First-principles data

Q: What does HSE06 give for AlB2-type ScB2 (remark: doubtful: it includes the strain energy of another functional's geometry)?
A: The heat of formation is -0.91 eV/atom.
In the lab, it shows a formation enthalpy of -63.3 kcal/mol (298 K).

Task: estimate the vdW-DF3-opt2 result for Mg4Te3S in P-43m, #215.
Answer: heat of formation -1.02 eV/atom

Task: estimate the PBEsol result for Fe2Pt3Co in C2/m, #12.
Answer: heat of formation -0.17 eV/atom

Task: estimate the r²SCAN result for Zn4S3Se in R3m, #160.
Answer: heat of formation -0.95 eV/atom

Task: estimate the HSE06 result for Ti2MoPd in P4/mmm, #123.
Answer: heat of formation -0.47 eV/atom

Q: What does SevenNet-l3i5 (machine-learned potential) give for Sr2AgAuNi2Si4 in C222?
A: The heat of formation is -0.41 eV/atom.

Q: What does RPA@r2SCAN give for InB3N4 in P-4m2, #115?
A: The heat of formation is -0.52 eV/atom.

Q: What does PBEsol give for MnNi2Ga in P4/mmm?
A: The heat of formation is -0.26 eV/atom.
In the lab, MnNi2Ga (Fm-3m) shows a formation enthalpy of -119 kJ/mol (give or take 0.04, by high-temperature direct reaction calorimetry).

Task: estimate the HSE06 result for Mg3Hf2ZrPd6 in Immm, #71.
Answer: heat of formation -0.82 eV/atom

Q: What does r²SCAN give for B5P3NSb in R3m, #160?
A: The heat of formation is 0.01 eV/atom.

Q: What does PET-OMAD-S (machine-learned potential) give for Na2HgGeSe4 in I-42m, #121?
A: The heat of formation is -0.60 eV/atom.

Q: What does OFR2 give for NbTi2SiC4 in P3m1?
A: The heat of formation is -0.19 eV/atom.

Q: What does LDA give for In2GaAlSe4 in C2, #5 (remark: doubtful: it includes the strain energy of another functional's geometry)?
A: The heat of formation is -0.44 eV/atom.

Task: estimate the PBEsol result for Zn2PAt in I-42d, #122.
Answer: heat of formation -0.32 eV/atom

Q: What does PET-OMAD-S (machine-learned potential) give for Cs3Bi3Se5S in Cm, #8?
A: The heat of formation is -0.79 eV/atom.

Q: What does HSE06 give for MoSi2-type Ti2Pd?
A: The heat of formation is -0.51 eV/atom.

Task: estimate the PET-MAD-S 1.6 (machine-learned potential) result for NbMoSi in Ima2, #46.
Answer: heat of formation -0.50 eV/atom

Task: estimate the r²SCAN result for CaHgSe2 in R-3m.
Answer: heat of formation -1.12 eV/atom

Task: estimate the r²SCAN result for Hf3SiC in Pm-3m, #221.
Answer: heat of formation -0.42 eV/atom

Q: What does PBEsol give for CaEu5Zn4Ga2 in I4/mmm, #139?
A: The heat of formation is -0.35 eV/atom.

Task: estimate the LDA result for YPtSn in P63mc.
Answer: heat of formation -1.07 eV/atom

Q: What does r²SCAN give for CuAgCdSnS4 in I-4, #82?
A: The heat of formation is -0.51 eV/atom.

Task: estimate the PBEsol result for SrSeS in Cmcm (remark: doubtful: it includes the strain energy of another functional's geometry).
Answer: heat of formation -1.31 eV/atom

Q: What does PBEsol give for TaSiGe in P3_212, #153?
A: The heat of formation is -0.43 eV/atom.

Q: What does HSE06 give for BaLaV2O5 in P4/mmm, #123 (remark: doubtful: it includes the strain energy of another functional's geometry)?
A: The heat of formation is -2.89 eV/atom.

Task: estimate the r²SCAN result for Au2HgCl2Br2 in C2, #5.
Answer: heat of formation -0.41 eV/atom

Q: What does WC give for Na4PdPtSe4 in Cm, #8 (remark: doubtful: it includes the strain energy of another functional's geometry)?
A: The heat of formation is -0.79 eV/atom.

Q: What does RPA@r2SCAN give for BeAlB in F-43m?
A: The heat of formation is -0.12 eV/atom.

Task: estimate the PBEsol result for HfZn2Si in P4/mmm, #123.
Answer: heat of formation -0.36 eV/atom

Q: What does PET-MAD-S 1.6 (machine-learned potential) give for GaAl2PBi2 in Imm2, #44?
A: The heat of formation is -0.14 eV/atom.

Q: What does vdW-DF3-opt2 give for SrScAs in P4/nmm?
A: The heat of formation is -0.96 eV/atom.

Task: estimate the PET-MAD-S 1.6 (machine-learned potential) result for Mg3ZnY2Si4 in Fmmm, #69.
Answer: heat of formation -0.43 eV/atom